Calculated properties

hafnium tin carbide MAX phase (No. 194) by revPBE+D3 → length of lattice vector a 3.291 Å, c 14.420 Å; vs expt.: a = 3.32, c = 14.388 Å
Ni3Ti-type Pd$_{3}$Hf by r2SCAN+D3 → length of lattice vector a 5.591 Å, c 9.179 Å; vs expt.: a = 5.595, c = 9.192 Å (DO24)
YbP (Fm-3m) by r2SCAN → length of lattice vector a 5.606 Å; vs expt.: a = 5.542 Å (rock salt (NaCl type), single crystal, 300 K, X-ray diffraction)
CePt (Cmcm) by optB86b-vdW → length of lattice vector a 3.824 Å, cell length b 11.021 Å, c 4.391 Å; vs expt.: a = 3.884, b = 10.845, c = 4.516 Å (diffraction, on the paper's own axes)
Lu$_{7}$CsSe$_{11}$ (No. 64) by BEEF-vdW → length of lattice vector a 16.189 Å, cell length b 14.077 Å, c 19.809 Å; vs expt.: a = 15.849, b = 13.858, c = 19.509 Å (293 K, diffraction, on the paper's own axes)
ErCl$_{3}$ (erbium(III) chloride) (No. 12) by HSE06+D3 → length of lattice vector a 6.727 Å, cell length b 11.605 Å, c 6.264 Å, β 110.96 °
rocksalt zirconium monocarbide (No. 225) by rev-vdW-DF2 → length of lattice vector a 4.695 Å; vs expt.: a = 4.699 Å (NaCl type)
TiAg$_{2}$Cs$_{2}$S$_{4}$ (No. 132) by rev-vdW-DF2 → length of lattice vector a 6.004 Å, c 13.623 Å; vs expt.: a = 6.024, c = 13.566 Å (153 K, X-ray diffraction)